Computed values

Calculations on UPtAs (space group C2/m, monoclinic) with r2SCAN meta-GGA yield an average volume per atom of 21.0 A^3/atom.
With r2SCAN meta-GGA, we obtain for TiFeBe4 (space group F-43m) an average volume per atom of 9.4 A^3/atom.
Calculations on LaPtCu (space group P-62m) with r2SCAN meta-GGA yield an average volume per atom of 20.9 A^3/atom.
With r2SCAN+U, we obtain for LuCrF6 (space group Imma, orthorhombic) an average volume per atom of 20.0 A^3/atom.
With r2SCAN meta-GGA, we obtain for W3FeB4 (space group Pmm2, orthorhombic) an average volume per atom of 9.9 A^3/atom.
Calculations on CuFe(CN)2 (space group R3m) with r2SCAN meta-GGA yield an average volume per atom of 13.2 A^3/atom.
Calculations on Ag2PbGeS4 (space group Pmn2_1, orthorhombic) with r2SCAN meta-GGA yield an average volume per atom of 24.2 A^3/atom.
With DFT (PBE), we obtain for Ba2HfSnO6 (space group Fm-3m, cubic) an average volume per atom of 14.7 A^3/atom.
Calculations on LaMgNi4H7 (space group F-43m, cubic) with r2SCAN meta-GGA yield an average volume per atom of 8.7 A^3/atom.
With DFT (PBE), we obtain for NaTl2TaS4 (space group I-42m) an average volume per atom of 27.9 A^3/atom.
With r2SCAN meta-GGA, we obtain for Cs2K3Cu7P4 (space group P-3m1, trigonal) an average volume per atom of 25.2 A^3/atom.
With HSE06 hybrid DFT, we obtain for Li2Pd(CO3)2 (space group P-1, triclinic) an average volume per atom of 11.5 A^3/atom.
With r2SCAN meta-GGA, we obtain for ScNiRhGa4 (space group P4/mmm, tetragonal) an average volume per atom of 15.1 A^3/atom.
With r2SCANh, we obtain for Ac2SeF4 (space group R-3m, rhombohedral) an average volume per atom of 18.4 A^3/atom.
With r2SCAN meta-GGA, we obtain for UNi (space group Fd-3m, cubic) an average volume per atom of 15.6 A^3/atom.
Calculations on SrB2O4 (strontium metaborate) (space group I-4, tetragonal) with r2SCAN meta-GGA yield an average volume per atom of 10.3 A^3/atom. Experiment gives SrB2O4 (Pbcn) a volume of 12.26 Å³/atom (293 K, diffraction).